Simulation summary

Crystal  Symmetry  System  expt.  Theory  Remark  Result
Ga3AlAs4  P3m1  -0.75% uniaxial strain along [0001]  -  PBE  -  energy relative to the unstrained cell 0.565 meV/atom; uniaxial stress, positive in tension -1.006 GPa
MgZnO2  R-3m  -1% uniaxial strain along [11-20]  -  MACE-MPA-0 (machine-learned potential)  without LO-TO splitting  top optical phonon 546 cm-1
orthorhombic SrSc2HfO6  Pmc2_1, No. 26  -  -  r2SCAN  -  mean electron mass 1.37 m_e
SrSn2Sb2  P-3m1  -  -  SevenNet-l3i5 (machine-learned potential)  -  energy of formation -0.30 eV/atom
rhombohedral BiCr2SbO6  R3, No. 146  -  -  PBE+U  -  volume 12.6 Å³/atom
InAlP2  P-4m2  +2.4% uniaxial strain along [001]  -  PET-OMat-S+D3(BJ) (machine-learned potential)  -  energy relative to the unstrained cell 2.695 meV/atom; uniaxial stress, positive in tension 1.656 GPa
Y2InGaO6  P-6m2  +1% uniaxial strain along [11-20]  -  PBE0@PBE  -  calculated smallest direct gap 4.974 eV
CaF2-type CoSi2  -  -  volume = 12.87 Å³/atom (diffraction)  r2SCAN  -  volume 12.5 Å³/atom
triclinic Hf3ZrO8  P-1, No. 2  P-1 ordered phase, 41% dissimilar pairs  -  MACE-MPA-0 (machine-learned potential)  -  energy relative to the P1 order with 50% unlike pairs 0.370 meV/atom
tetragonal CdZn4S5  I-4m2, No. 119  -  -  LDA  -  bulk modulus 82 GPa
NaGaSeTe  R3m  on the lattice of InGaSeTe  -  PBE+D3(BJ)  -  mean distance to the nearest neighbour 2.751 Å; mean distance from the Na site to its 4 nearest neighbours 2.977 Å
tetragonal Mn3NiN  P-4m2, No. 115  (001) biaxial strain, ε∥ = +2.4%, ε⊥ = 0  -  SevenNet-l3i5 (machine-learned potential)  doubtful  energy relative to the unstrained cell 12.29 meV/atom; mean in-plane stress, positive in tension 6.625 GPa